Calculated properties

wurtzite ZnSe in P63mc (-4.5% biaxial strain in the (10-10) plane, other dimensions held) was studied in r2SCAN+D4, where its calculated band gap equals 2.33 eV. In the lab, unstrained ZnSe (wurtzite, P63mc) shows a band gap of 2.8 eV.
Nb₂MoPt in P4/mmm, No. 123 (in the unit cell of Nb₂MoCu) was studied in HSE06, where its calculated band gap equals 0.00 eV.
HgPbTe₂ in P4̄m2, No. 115 was studied in PBEsol, where its calculated band gap equals 0.00 eV.
Within PBEsol, InAl₃Sb₄ in Pmm2, No. 25 is found to have a calculated band gap of 0.88 eV.
Within r²SCAN, Mn₂Hg₂SeTe₃ in P3m1, No. 156 (remark: not the ground state) is found to have a calculated band gap of 0.00 eV.
Zr3Ti3Ge2Sb in P-62m was studied in HSE06, where its calculated band gap equals 0.00 eV.
Within SCAN0, HBr phase III in Cmc21 (at 0.5 GPa) is found to have a calculated band gap of 6.99 eV.
SnHf₂SiO₈ in C2/m, No. 12 (in the unit cell of SnGe₂SiO₈) was studied in mBJ, where its calculated band gap equals 4.58 eV.
Within LDA, Al₂B₃N₄As in Imm2, No. 44 (in the unit cell of Al₂B₃N₄P) is found to have a calculated band gap of 0.00 eV.
Within LDA (VWN), NaZn2GaO4 in I-42m is found to have a calculated band gap of 1.56 eV.
CsRb₃TeHI in Imm2, No. 44 ([100]–[010] shear strain: +1.5%) was studied in HSE06, where its calculated band gap equals 2.85 eV.
In₂Al₂SbAs₃ in P4̄m2, No. 115 (-1.5% uniaxial deformation along [001]) was studied in r2SCAN+SOC, where its calculated band gap equals 0.68 eV.
Within HSE06, Ca₄MgTe₅ in Immm, No. 71 (+2% (001) biaxial strain) is found to have a calculated band gap of 2.40 eV.
HfSn₃SSe₇ in P3m1, No. 156 was studied in HSE06+D3(BJ), where its calculated band gap equals 1.05 eV.
Within r2SCAN+D3(BJ)-ATM, GeS₂ in P6₃mc, No. 186 is found to have a calculated band gap of 0.82 eV. Experimentally, GeS2 (phase not stated) has a band gap of 3.4 eV.
CdSbP in I2₁2₁2₁, No. 24 was studied in SCAN (remark: doubtful: the gap is so narrow that the bands may be crossed or inverted), where its calculated band gap equals 0.09 eV.
Se₅S₃ in P1, No. 1 (at 4 GPa) was studied in M05-2X, where its calculated band gap equals 4.43 eV.
Within HSE06+D3(BJ), Sn₂O₃ in C2/m, No. 12 (+2% (001) biaxial strain) is found to have a calculated band gap of 2.00 eV.
BaIrRhO₆ in P312, No. 149 was studied in HISS+SOC (remark: doubtful), where its calculated band gap equals 0.33 eV.
Within vdW-DF-cx, Ni3Sn in P63/mmc (+2.4% uniaxial strain along [1-100]) is found to have a calculated band gap of 0.00 eV. Experimentally, unstrained Ni3Sn (P63/mmc) has a band gap of 0 eV (a metal, no gap).
Ga5NP3As in Imm2 was studied in HSE06, where its calculated band gap equals 1.29 eV.
NaMgBi in F-43m was studied in rSCAN, where its calculated band gap equals 0.50 eV.
Within HSE06, BaZnS₂O₈ in R3̄, No. 148 is found to have a calculated band gap of 7.41 eV.
Within RS-DDH, RbLiTl₂BrCl₃ in Pm, No. 6 is found to have a calculated band gap of 5.31 eV.